Q: What does rev-vdW-DF2 give for SnGeSTe (space group R3m, No. 160)?
A: The computed max. energy gap near E$_F$ is 0.356 eV and the computed electronic gap between occupied and empty levels is 0.356 eV.

As measured, undoped GaP (F-43m) has a band gap of 2.24 eV (300 K).
Q: What does PBE give for Te substituting for P in zinc-blende GaP (space group F-43m) (1 in 16)?
A: The computed max. energy gap near E$_F$ is 1.339 eV and the computed electronic gap between occupied and empty levels is 0.000 eV.

In experiments on SiO2 (P42/mnm), the optical gap is 8.75 eV (single crystal, 290 K, optical absorption threshold).
Q: What does HSE03 give for stishovite (silica) (space group P4$_2$/mnm, No. 136)?
A: The computed max. energy gap near E$_F$ is 6.580 eV and the computed electronic gap between occupied and empty levels is 6.580 eV.

Experimentally, unstrained SiC (4H polytype, P63mc) has a band gap of 3.26 eV.
Q: What does PBE0 give for 4H-silicon carbide (under -1% of biaxial strain in the (0001) plane)?
A: The computed max. energy gap near E$_F$ is 3.812 eV and the computed electronic gap between occupied and empty levels is 3.812 eV.

Q: What does r²SCAN+D3(BJ) give for F substituting for O (site 3 of 4) in K6Si2O7 (space group P21/c) (1 in 14)?
A: The computed max. energy gap near E$_F$ is 3.530 eV and the computed electronic gap between occupied and empty levels is 0.000 eV.

Task: estimate the PBE result for a silicon dopant on a boron site in a sheet of boron phosphide (BP) (1 in 16) (remark: doubtful).
Answer: computed max. energy gap near E$_F$ 0.310 eV

Q: What does HSE06 give for In substituting for Sn in ZrSnS4 (space group P3m1) (1 in 4)?
A: The computed max. energy gap near E$_F$ is 1.548 eV, the computed electronic gap between occupied and empty levels is 0.000 eV, the M$_{tot}$ per cell is 0.976 Bohr magnetons and the maximum local spin moment is 0.102 Bohr magnetons.

Q: What does PBEsol give for KZnAs (space group P6$_3$/mmc, No. 194)?
A: The computed max. energy gap near E$_F$ is 0.407 eV and the computed electronic gap between occupied and empty levels is 0.407 eV.

Experiment gives In2Ga3N5 (alloy, P63mc) a band gap of 2.05 eV (film, optical transmission).
Q: What does MS2 give for In2Ga3N5 (space group C2)?
A: The computed max. energy gap near E$_F$ is 0.658 eV and the computed electronic gap between occupied and empty levels is 0.658 eV.

Experimentally, undoped Li3N (hexagonal alpha-Li3N, P6/mmm) has a band gap of 2.18 eV (single crystal, optical measurement).
Q: What does r2SCAN give for a neutral lithium vacancy (6-fold site) in α-lithium nitride (32-atom cell)?
A: The computed max. energy gap near E$_F$ is 1.317 eV and the computed electronic gap between occupied and empty levels is 0.000 eV.

Q: What does HSE06+D3(BJ) give for GaAlN$_2$ (space group R3m, No. 160)?
A: The computed max. energy gap near E$_F$ is 3.884 eV and the computed electronic gap between occupied and empty levels is 3.884 eV.

Q: What does HSE06@PBE give for a tellurium dopant on a bromine site in Li$_4$Br$_3$Cl (space group Pm-3m, No. 221) (1 in 12)?
A: The computed max. energy gap near E$_F$ is 3.458 eV, the computed electronic gap between occupied and empty levels is 1.252 eV, the M$_{tot}$ per cell is 1 Bohr magnetons and the maximum local spin moment is 0.319 Bohr magnetons.